formula  symmetry  case  functional  result  experimental value
InAlAsSb  #25  P = 1 GPa  HSE  calculated direct gap Eg,dir 0.884 eV  -
NaAgF2  P21/m  +2% uniaxial strain along [100]  DD-RSH-CAM  calculated direct gap Eg,dir 6.152 eV  -
KIBr2  #194  -  LDA (VWN)  calculated direct gap Eg,dir 1.578 eV  -
InScAl3N5  R3m  -  HSE12  calculated direct gap Eg,dir 3.151 eV  -
Cd2ZnS3  #44  -  HSE06@PBE  calculated direct gap Eg,dir 2.321 eV  -
Li3TaO4  I-42m  on the lattice of Li3VO4  optB86b-vdW  calculated direct gap Eg,dir 5.885 eV  unstrained Li3TaO4 (alloy, Fm-3m): smallest direct gap 4.95 eV (diffuse reflectance)
In3Al2AsSb4  #160  ε_biax = -1% in the (0001) plane  B1WC  calculated direct gap Eg,dir 0.382 eV  -
BaCa2SeO6  #148  -  HLE16  calculated direct gap Eg,dir 3.076 eV  -
KInO2  #160  lattice parameters set to KScO2 values  r²SCAN  calculated direct gap Eg,dir 3.208 eV  -
CsCl-type BaTe  -  ε_biax = -1% in the (001) plane  vdW-DF-cx  calculated direct gap Eg,dir 0.888 eV  -
Rb2TlInO4  #10  (010) in-plane biaxial strain of +2%, no out-of-plane cell relaxation  r2SCAN0  calculated direct gap Eg,dir 3.440 eV  -
In3BP4  #115  lattice parameters set to Ga3BP4 values  HSE  calculated direct gap Eg,dir 0.502 eV  -
MgCd2O3  #164  ε_biax = +0.75% in the (0001) plane  HSE  calculated direct gap Eg,dir 2.051 eV  -
AgGa3As2Se2  #115  ε_biax = -1.2% in the (110) plane  SCAN  calculated direct gap Eg,dir 0.234 eV  -
BaNb2O6  C2/m  -2.4% uniaxial strain along [001]  optB88-vdW  calculated direct gap Eg,dir 3.310 eV  unstrained BaNb2O6 (C2221): band gap 3.84 eV (powder, diffuse reflectance)
Hf2PtSe3STe2  #8  (001) in-plane biaxial strain of +3%, no out-of-plane cell relaxation  HSE06+D3(BJ)  calculated direct gap Eg,dir 1.276 eV  -
ScIn2N3  #71  -  HSE  calculated direct gap Eg,dir 2.379 eV; directionally averaged hole effective mass (harmonic mean) 0.438 m0  -
MgNa2SiSe4  #121  -  SCAN  calculated direct gap Eg,dir 2.292 eV  -
BeZnTe2  #26  -  HSEsol  calculated direct gap Eg,dir 2.652 eV; directionally averaged hole effective mass (harmonic mean) 0.339 m0  -
KLa2NbO6  C2/m  +2% biaxial strain in the (001) plane, other dimensions held  GGA-PBEsol  calculated direct gap Eg,dir 3.809 eV  -
BaMg2Sb2O8  R-3  -  r2SCAN+D3(BJ)-ATM  calculated direct gap Eg,dir 2.834 eV  -
CaAg2GeS4  #23  -  DD-r2SCANH  calculated direct gap Eg,dir 1.887 eV  -
YSi2TaO8  #82  -  HSE  calculated direct gap Eg,dir 5.134 eV  -
Sr2TiSnO6  #12  -  AM05  calculated direct gap Eg,dir 3.047 eV  -